Calculated properties

Formula  Symmetry  Case  Method  Remark  Result  measured
TiO  P-62m  +0.75% biaxial strain in the (0001) plane  HSE03  -  theoretical band gap 0.0 eV  -
Pu2C3-type Y₂C₃  -  under uniaxial strain of +1.6% in the [001] direction  DFT-PBEsol  -  density of states within about 0.4 eV of the Fermi level 0.358 states/eV per atom; energy relative to the unstrained cell 2.116 meV/atom; uniaxial stress, positive in tension 3.776 GPa  -
rhombohedral Ba₂NiAl  No. 160  -  PBEsol+DMFT  -  largest lasting moment of a d shell in the paramagnet 0.060 μB; largest instantaneous moment of a d shell 0.929 μB; mass enhancement of the quasiparticles 1.072  -
rhombohedral FeCuSbAsS₆  No. 146  -  PBEsol+DMFT  -  theoretical band gap 0.0 eV  -
tetragonal LaCuSb₂O₇Cl  No. 123  -  DFT (r2SCAN)  -  density 5.572 g/cm³; mean distance to the nearest neighbour 2.057 Å; lattice constant a 3.879 Å; lattice constant c 11.76 Å; mean distance from the Sb site to its 6 nearest neighbours 2.011 Å  -
Mg2AuAlTe4  I-42m  -  rSCAN  doubtful: it includes the strain energy of another functional's geometry  energy of formation -0.7 eV per atom  -
monoclinic C₁₄H₈Se₂  No. 14  -  DFT (LDA)  -  mean electron mass 2.17 electron masses  -
monoclinic CuZnF₅  No. 12  -  DFT (r2SCAN)  doubtful: it includes the strain energy of another functional's geometry  energy of formation -2.0 eV per atom  -
stibnite Sb2S3  Pnma  -  rev-vdW-DF2  -  theoretical smallest direct gap 1.221 eV  smallest direct gap 1.72 eV (single crystal, direct, optical absorption)
orthorhombic Li₂HgGeS₂Se₂  No. 42  ε_biax = +2% in the (001) plane  GLLB-SC  -  mean electron mass 0.20 electron masses  -
cubic Ba₄Co  No. 221  -  hybrid DFT (HSE06)  without LO-TO splitting  top optical phonon 98 cm⁻¹  -
orthorhombic Sr₄AuCu₃  No. 25  -  DFT-PBEsol  -  energy of formation -0.2 eV per atom  -
ScNbO4  P-4m2  -  DFT-PBEsol  doubtful  mean electron mass 0.60 electron masses  -
monoclinic ZrNbV₄  No. 8  -  hybrid DFT (HSE06)  -  theoretical band gap 0.0 eV  -
orthorhombic Y₂Fe₂In  No. 65  ε_biax = -0.8% in the (010) plane  optPBE-vdW  -  volume 21 Å³ per atom  -
monoclinic ordered Hf₀.₂₅Zr₀.₇₅Si₀.₅Ge₀.₅  No. 6  -  DFT (r2SCAN)  -  density 7.526 g/cm³; mean distance to the nearest neighbour 2.638 Å; lattice constant a 5.333 Å; lattice constant b 3.837 Å; lattice constant c 7.047 Å; β of the conventional cell 90.11 °  -
orthorhombic Ca₈Hg₆AlCd  No. 65  -  SevenNet-l3i5 (machine-learned potential)  without LO-TO splitting  top optical phonon 187 cm⁻¹  -
tetragonal Ag₂ZnGeTe₄  No. 121  -  PET-OMAD-S (machine-learned potential)  -  shear modulus (Hill average) 16.99 GPa; Young's modulus (Hill average) 45.51 GPa; elastic constant C11 61.58 GPa; elastic constant C12 38.50 GPa; elastic constant C13 40.92 GPa; elastic constant C33 62.43 GPa  -
rhombohedral Zr₂IrRu₃  No. 166  ε_biax = +1.5% in the (0001) plane  DFT-PBEsol  -  volume 16 Å³ per atom  -
triclinic C₁₈H₁₀Cl₂O₂S₂  No. 2  under uniaxial strain of -1.5% in the [100] direction  HSE06+D3  -  theoretical smallest direct gap 2.050 eV; energy relative to the unstrained cell 0.204 meV/atom; uniaxial stress, positive in tension -0.192 GPa  unstrained C18H10Cl2O2S2 (P-1): optical gap 2.08 eV (295 K, optical spectroscopy)
SnZnSe2  P3m1  at 4 GPa  GW (G0W0 from HSE06)  -  theoretical smallest direct gap 1.011 eV  -
Ca2Al2SiGeO8F2  C2  -  DD-PBE0  -  theoretical smallest direct gap 8.423 eV  -
orthorhombic Sr₄PdAu₃  No. 25  -  DFT (r2SCAN)  -  lattice constant a 4.315 Å; lattice constant b 4.670 Å; lattice constant c 11.52 Å; density 7.493 g/cm³; mean distance to the nearest neighbour 3.072 Å; shortest distance from Au to its first shell of neighbours 2.873 Å  -
triclinic C₄H₂₀B₄I₂N₂O₆  No. 2  under 3 GPa pressure  HSE06+D3(BJ)  -  volume 9 Å³ per atom  -